First-principles data

## melanothallite (Cu2OCl2), N atom occupying an O lattice site, 1 in 6
PBEsol results
substitutional energy: 2.6 eV

## β-gallium(III) selenide (space group Cc, monoclinic), Cd atom occupying a Ga lattice site (site 2 of 2), 1 in 20
r²SCAN+rVV10 results
remark: doubtful: it includes the strain energy of another functional's geometry
substitutional energy: 1.0 eV

## MgTb (space group Pm-3m)
LDA (VWN) results
D(E) averaged from about 0.2 eV below to about 0.2 eV above EF: 7.723 states/eV per atom
average Fermi velocity: 0.435 10⁵ m/s
spin polarisation of the electronic states near the Fermi level: -85.89 %
maximum spin magnetic moment on a single atom: 5.891 μ_B
experiment: ordered moment = 7.34 μB (for Tb, 4.2 K, neutron diffraction)

## Sn2S3Te (space group P3m1), neutral Sn interstitial, 24-atom cell
r²SCAN+D3(BJ) results
maximum displacement of a host atom from its unrelaxed position: 0.216 angstrom